DFT results

## Au3Pd4Sn2 (P-3m1)
SCAN results
heat of formation: -0.06 eV per atom

## NbMoN2 (P-6m2)
DFT (r2SCAN) results
N(E) within ~0.2 eV of E_F: 0.393 states/eV per atom

## MgZn2O3 (Cm), +1.5% biaxial strain in the (001) plane, other dimensions held
DFT (LDA) results
mean nearest-neighbor separation: 1.964 Å
minimum first-shell coordination distance d_min of Mg: 1.962 Å
maximum distance from Mg to its first-shell neighbors: 1.976 Å

## zinc-blende boron phosphide, -3% uniaxial strain along [110]
PBE+D3(BJ) results
frequency of the lowest Γ-point optical mode (negative values denote imaginary frequencies): 837.8 cm⁻¹

## TiNb3O8 (Immm)
DFT (r2SCAN) results
N(E) within ~0.4 eV of E_F: 0.348 states/eV per atom

## Mg2TiGeO6 (R3)
rigid-ion Morse (force field) results
cell volume per atom: 10.2 Å^3/atom

## PdNiSi2 (Pmn21), -0.5% biaxial strain in the (100) plane
SCAN results
N(E) within ~0.2 eV of E_F: 0.242 states/eV per atom

## beryllium carbide (Fm-3m)
SevenNet-l3i5 (machine-learned potential) results
cell volume per atom: 6.8 Å^3/atom
expt.: volume 6.77 Å³/atom (diffraction)

## rock-salt CaO (Fm-3m), at 8 GPa
PW91 results
cell volume per atom: 13.2 Å^3/atom
expt.: CaO (Fm-3m) at ambient pressure: volume 13.95 Å³/atom (298 K, diffraction)

## KLaTi2O6 (P4/mmm)
DFT (PBEsol) results
calculated density: 5.200 g cm⁻³
mean nearest-neighbor separation: 2.100 Å

## RuNi (P3m1)
revPBE results
N(E) within ~0.2 eV of E_F: 1.316 states/eV per atom

## tantalum arsenide (I41md), +0.5% biaxial strain in the (001) plane
DFT (PBE) results
frequency of the lowest Γ-point optical mode (negative values denote imaginary frequencies): 115.8 cm⁻¹

## B2NP (P-6m2)
rev-vdW-DF2 results
cell volume per atom: 12.3 Å^3/atom

## ordered Zr0.25Ti0.75O2 (P2/m), -3% biaxial strain in the (010) plane
rigid-ion Morse (force field) results
cell volume per atom: 10.6 Å^3/atom

## ZrCoP (F-43m)
HSEsol results
theoretical minimum direct energy gap: 2.803 eV

## nickel bromide (R-3m), +2.4% biaxial strain in the (0001) plane, other dimensions held
r2SCAN+rVV10 results
largest single-site spin moment (m_max): 1.518 μ_B
E_strain: 9.070 meV atom⁻¹
average in-plane normal stress (+ tensile, − compressive): 2.568 GPa
expt.: unstrained NiBr2 (CdCl2 type, R-3m): ordered moment 2 μB (for Ni)